{"compound": "niccolite (nickel arsenide)", "system": "+0.75% biaxial strain in the (0001) plane", "method": "DFT-PBEsol", "remark": "without LO-TO splitting", "highest zone-center phonon [cm⁻¹]": 306}
{"compound": "FeCoPtAu5", "space_group": "Pmm2", "method": "PET-OMat-S (machine-learned potential)", "remark": "without LO-TO splitting", "highest zone-center phonon [cm⁻¹]": 179}
{"compound": "AlPd12TiV2", "space_group": "I4/mmm, #139", "method": "MACE-MPA-0 (machine-learned potential)", "remark": "without LO-TO splitting", "highest zone-center phonon [cm⁻¹]": 235}
{"compound": "C6H10N22O4", "space_group": "P-1, #2", "method": "rVV10", "remark": "without LO-TO splitting", "highest zone-center phonon [cm⁻¹]": 3459, "expt.": "highest zone-centre phonon = 3417 cm⁻¹ (infrared)"}
{"compound": "HgNa4P2", "space_group": "R-3m, #166", "system": "-0.75% uniaxial strain along [0001]", "method": "DFT-PBEsol", "remark": "without LO-TO splitting", "highest zone-center phonon [cm⁻¹]": 344, "expt.": "unstrained HgNa4P2 (R-3m): highest zone-centre phonon = 350 cm⁻¹ (powder, far-infrared absorption)"}
{"compound": "CaLi2Pb2Y", "space_group": "P-3m1, #164", "method": "PET-OMat-S (machine-learned potential)", "remark": "without LO-TO splitting", "highest zone-center phonon [cm⁻¹]": 365}
{"compound": "C18H10F3NO6S4", "space_group": "P-1", "method": "PET-OMat-S+D3(BJ) (machine-learned potential)", "remark": "without LO-TO splitting", "highest zone-center phonon [cm⁻¹]": 3136}
{"compound": "Ag4AlLa5", "space_group": "P4/mmm, #123", "method": "PET-OMAD-S (machine-learned potential)", "remark": "without LO-TO splitting", "highest zone-center phonon [cm⁻¹]": 214}